{"compound": "PdIrSi2", "space_group": "Pmn21, orthorhombic", "method": "GGA-PBEsol", "cell volume per atom [Å3/atom]": 14.3}
{"compound": "Al5V2", "space_group": "P4/mbm, tetragonal", "system": "+1% biaxial strain in the (001) plane", "method": "PET-MAD-S 1.6 (machine-learned potential)", "cell volume per atom [Å3/atom]": 15.6}
{"compound": "Sn2TiHfO8", "space_group": "I-42m, tetragonal", "method": "MACE-MPA-0 (machine-learned potential)", "cell volume per atom [Å3/atom]": 11.4}
{"compound": "AlGa2In3P6", "space_group": "Cm, monoclinic", "method": "MACE-MPA-0 (machine-learned potential)", "cell volume per atom [Å3/atom]": 23.7}
{"compound": "WMoO6", "space_group": "P4/mmm", "method": "MACE-MPA-0 (machine-learned potential)", "cell volume per atom [Å3/atom]": 14.3}
{"compound": "elpasolite cesium sodium yttrium chloride", "system": "at 1 GPa", "experimental value": "Cs2NaYCl6 (Fm-3m) at ambient pressure: volume 30.97 Å³/atom (diffraction)", "method": "GGA-PBEsol", "cell volume per atom [Å3/atom]": 29.0}
{"compound": "Sr", "space_group": "P63/mmc", "experimental value": "Sr (Fm-3m): volume 56.32 Å³/atom (diffraction)", "method": "DFT-LDA", "cell volume per atom [Å3/atom]": 48.6}
{"compound": "yttrium monochloride", "space_group": "R-3m, rhombohedral", "method": "rev-vdW-DF2", "cell volume per atom [Å3/atom]": 27.4}
{"compound": "Ni9Fe", "space_group": "P-6m2, hexagonal", "method": "GGA-PBE", "cell volume per atom [Å3/atom]": 11.0}
{"compound": "CdHg5S6", "space_group": "Pm", "method": "GGA-PBE", "cell volume per atom [Å3/atom]": 26.7}
{"compound": "PbZnCu2S4", "space_group": "I-4, tetragonal", "method": "GGA-PBE", "cell volume per atom [Å3/atom]": 21.3}
{"compound": "LiAg2CrF6", "space_group": "P21/c", "method": "PBE+U", "cell volume per atom [Å3/atom]": 12.6}
{"compound": "VTiO4", "space_group": "I-4m2, tetragonal", "system": "-1% biaxial strain in the (110) plane", "method": "MACE-MPA-0 (machine-learned potential)", "cell volume per atom [Å3/atom]": 11.5}
{"compound": "Ba2MnVSb4", "space_group": "I-4m2", "system": "+1.5% biaxial strain in the (001) plane", "method": "GGA-PBEsol", "remark": "not the ground state", "cell volume per atom [Å3/atom]": 28.9}
{"compound": "SrVBi2", "space_group": "I4/mmm", "system": "-0.5% biaxial strain in the (001) plane", "method": "GGA-PBEsol", "cell volume per atom [Å3/atom]": 28.8}
{"compound": "hexagonal sodium bismuthide", "space_group": "P63/mmc, hexagonal", "method": "optB88-vdW", "cell volume per atom [Å3/atom]": 31.0}